DFT results

Formula  Symmetry  System  experiment  Theory  Remark  Result
B4 Ta3  Immm  -  -  PBE  -  E_f -0.78 eV atom⁻¹
Ce2Mn2Cu15  R-3m  -  -  PBE  -  largest local moment 3.21 μ_B; J_s 0.00 T; absolute spin polarisation at the Fermi level 0.0 %
Fe6 Ga6 Sc1  P6/mmm  -  -  r2SCAN  -  E_f -0.26 eV atom⁻¹
B1 Co1 Li1 O3  P1̄  double counting: following, kelvin: 600  -  PBEsol+DMFT at 600 K, paramagnetic  -  DMFT band gap in the paramagnetic phase 5.3 eV; largest long-lived local moment along one axis in paramagnetic DMFT 2.9 μ_B; maximum DMFT instantaneous local moment √⟨m_z²⟩ 2.90 μ_B
double perovskite LiLa₂TaO₆  -  -  -  PBE  -  density ρ 7.03 g/cc; signed distance to the hull of all other phases (positive above) 13 meV atom⁻¹; crystal binding energy relative to isolated atoms 6.81 eV atom⁻¹
Cu2 La2 S3 Se1  P2₁  spin-unpolarized  -  PBE  -  atomic volume 21.4 Å³ per atom
KRh2Zn2B  P4/mmm  -  -  r2SCAN  -  theoretical energy band gap 0.00 eV
H5 Mg2 Na1 Os1  Cmc2₁  -  -  r2SCAN  -  magnetic moment 0.00 μ_B/atom
LiCoF4  Cc  -  -  a study of an altermagnet's splitting in HSE06 (with r2SCAN's k-mesh correction)  from a coarse k-mesh  mean altermagnetic spin-splitting energy calculated with the HSE06 hybrid functional 0.081 eV
Cs2HfI6  Fm-3m  -  -  HSE06  -  magnetic moment 0.00 μ_B/atom
Cs8 Se3  Pm3̄m  -  -  HSE06  -  theoretical energy band gap 0.21 eV
Li2 S4 Si1 Sr1  I4̄2m  -  band gap = 3.94 eV (tetragonal)  HSEsol  -  theoretical energy band gap 3.63 eV
Cd3 Te4 Tl2  Ibam  -  -  PBE  -  theoretical min. direct gap 0.78 eV
Sr2FeO4  C2/m  -  Sr2FeO4 (I4/mmm): ordered moment = 2.65 μB (for Fe, 1.8 K, neutron powder diffraction)  r2SCAN+U  -  largest local moment 3.66 μ_B; J_s 0.00 T; E(lowest non-FM order) − E(FM) -16 meV per magnetic atom
lithium metaborate dihydrate (LiB(OH)₄)  P2₁  -  -  evGW0 from r2SCAN  -  minimum direct band gap (evGW0) 10.04 eV
Cl1 Ni1 Se1  Pmmn  -  -  r2SCAN+rVV10  -  E_f -0.62 eV atom⁻¹
vanadium monoxide (VO)  P6₃/mmc  -  -  r2SCAN+U  -  largest local moment 2.11 μ_B; J_s 0.00 T; E(lowest non-FM order) − E(FM) -507.6 meV per magnetic atom
alpha-cesium lead chloride  -  -  -  an optimally tuned hybrid (PBE-based)  -  tuned short-range exact-exchange admixture 42.4 %; quadratic spread of the Wannier function used to tune the functional 1.67 Å²
B1 Cu2 La1 Rh2  Cmm2  -  -  r2SCAN  -  E_f -0.50 eV atom⁻¹
Ba1 O4 Sr1 Tc1  P4/nmm  -  -  r2SCAN+rVV10  -  atomic volume 14.6 Å³ per atom
Ca1 Cd1 O6 Se2  P2₁/c  -  -  r2SCAN  -  atomic volume 14.0 Å³ per atom
Be5 Mg1 N4  P2/m  -  -  PBE  -  compression modulus 191 GPa
gadolinium monosulfide (GdS)  Fm3̄m  -  -  r2SCAN+rVV10  -  atomic volume 21.6 Å³ per atom
Ba1 O6 Pd1 Se2  C2/c  -  -  r2SCAN+rVV10  -  magnetic moment 0.00 μ_B/atom